Simulation summary

Compound  Space group  Case  Functional  Result  measured
CuMnSb  I-4m2, No. 119  -  r²SCAN  density of states within about 0.4 eV of the Fermi level 0.187 states/eV per atom; largest spin moment on one atom 4.157 μB  CuMnSb (F-43m): ordered moment 3.8 μB (single crystal, for Mn, single-crystal neutron diffraction at low temperature)
InGa2As3  Cmc21  (110) surface, 8.0 Å film  GGA-PBE  electron affinity 3.75 eV  -